Ra<sub>2</sub>GaSbO<sub>6</sub> [Fm-3m]
functional: r2SCAN
volumetric mass density: 8.97 g cm⁻³
cohesive energy E<sub>c</sub>: 4.82 eV atom⁻¹

C15 HfZn<sub>2</sub> [Fd-3m]
functional: PBE
incompressibility: 111 GPa

KNi<sub>4</sub>F<sub>12</sub> [R-3]
functional: r2SCAN+U
E<sub>AFM</sub> − E<sub>FM</sub> at the same geometry: 39.7 meV per magnetic atom
Δ(E_↑↓ − E_↑↑) per 1% increase in cell volume: 0.63 meV per magnetic atom
excess volume ΔV/V of the FM configuration over the antiparallel configuration: 0.41 %
FM/AFM ratio of local magnetic moment magnitudes: 1.03

Tl<sub>4</sub>Ba<sub>3</sub>O<sub>5</sub> [R-3m]
functional: r2SCAN+rVV10
formation enthalpy: -1.76 eV atom⁻¹

K<sub>2</sub>As<sub>3</sub> [Fmmm]
functional: r2SCAN+rVV10
volumetric mass density: 3.27 g cm⁻³
formation energy with respect to competing phases: -21 meV/atom
cohesive energy E<sub>c</sub>: 2.74 eV atom⁻¹

NaBa<sub>4</sub>B<sub>3</sub>N<sub>6</sub> [Im-3m]
functional: PBE
atomic volume: 17.9 Å³/atom
lab value: volume = 17.72 Å³/atom (diffraction)

YCoC<sub>2</sub> [Cc]
functional: r2SCAN
volumetric mass density: 5.96 g cm⁻³
formation energy with respect to competing phases: -64 meV/atom
cohesive energy E<sub>c</sub>: 6.41 eV atom⁻¹
density of states at the Fermi level: 0.32 per eV per atom

LiCo(CO<sub>3</sub>)<sub>2</sub> [R-3]
functional: r2SCAN+U
magnetic moment per atom: 0.00 μB per atom